First-principles data

At the GGA-PBE level, TiCoIrAl (P4mm) shows a ħω_p,c of 3.453 eV, a mean ρ_0 × λ over crystal directions of 18.34 10⁻¹⁶ Ω m², a product of resistivity and electron mean free path in the ab plane of 20.94 10⁻¹⁶ Ω m² and a ρ_0λ along c of 14.68 10⁻¹⁶ Ω m².
At the GGA-PBEsol level, CoCu2Ag (P-6m2) shows a ħω_p,c of 6.395 eV, a mean ρ_0 × λ over crystal directions of 8.372 10⁻¹⁶ Ω m², a product of resistivity and electron mean free path in the ab plane of 7.942 10⁻¹⁶ Ω m² and a ρ_0λ along c of 9.391 10⁻¹⁶ Ω m².
According to rev-vdW-DF2, FeSe (P63mc) has a ħω_p,c of 2.738 eV, a mean ρ_0 × λ over crystal directions of 15.19 10⁻¹⁶ Ω m², a product of resistivity and electron mean free path in the ab plane of 12.43 10⁻¹⁶ Ω m² and a ρ_0λ along c of 27.35 10⁻¹⁶ Ω m². Experimentally, FeSe (P4/nmm) has a plasma energy of 1.36 eV (roughly, in the basal plane, from two Drude terms together, at 8 and 300 K, by infrared and optical reflectance, on a film).
According to GGA-PBEsol, Al3NiRhIr (P4mm) (remark: doubtful) has a ħω_p,c of 4.573 eV and a ρ_0λ along c of 10.66 10⁻¹⁶ Ω m².
According to GGA-PBEsol, Cu3Co (R-3m) has a ħω_p,c of 6.335 eV, a mean ρ_0 × λ over crystal directions of 7.317 10⁻¹⁶ Ω m², a product of resistivity and electron mean free path in the ab plane of 6.764 10⁻¹⁶ Ω m² and a ρ_0λ along c of 8.750 10⁻¹⁶ Ω m².
At the GGA-PBEsol level, RuCo (R-3m) (remark: not the ground state) shows a ħω_p,c of 7.699 eV, a mean ρ_0 × λ over crystal directions of 3.937 10⁻¹⁶ Ω m², a product of resistivity and electron mean free path in the ab plane of 3.800 10⁻¹⁶ Ω m² and a ρ_0λ along c of 4.242 10⁻¹⁶ Ω m².
According to GGA-PBEsol, Au2Ti (I4/mmm) has a ħω_p,c of 1.787 eV, a mean ρ_0 × λ over crystal directions of 24.56 10⁻¹⁶ Ω m², a product of resistivity and electron mean free path in the ab plane of 21.82 10⁻¹⁶ Ω m² and a ρ_0λ along c of 32.78 10⁻¹⁶ Ω m².
At the GGA-PBEsol level, NiCo2Ir (P4/mmm) (remark: not the ground state) shows a ħω_p,c of 5.042 eV, a mean ρ_0 × λ over crystal directions of 5.301 10⁻¹⁶ Ω m², a product of resistivity and electron mean free path in the ab plane of 4.720 10⁻¹⁶ Ω m² and a ρ_0λ along c of 7.033 10⁻¹⁶ Ω m².